DFT results

HSE gives Ba1 O18 Sr5 Zr6 (P-6m2, No. 187) a calculated band gap of 4.9 eV. HISS gives Nb1 O7 Sc2 V1 (Cm, No. 8) a calculated band gap of 4.3 eV. vdW-DF-C09 predicts that Mg2 Si1 (Fm-3m, No. 225) has a calculated band gap of 0.3 eV. As measured, Mg2 Si1 (Fm-3m) has a band gap of 0.77 eV (extrapolated to 0 K). HSE06+D3(BJ) predicts that Al2 O11 Si3 Sn1 (P1, No. 1) has a calculated band gap of 4.4 eV. HISS predicts that La3YO6 (Cm) has a calculated band gap of 6.1 eV. r²SCAN+rVV10 predicts that Sn5GeAs6 (Cm) has a calculated band gap of 0.3 eV. HSE12 predicts that Sr3Ag2Zn (P2/m) has a calculated band gap of 0.0 eV. rMS-RPBEl predicts that Ag1 Al1 S1 Se1 (P3m1, No. 156) has a calculated band gap of 1.3 eV.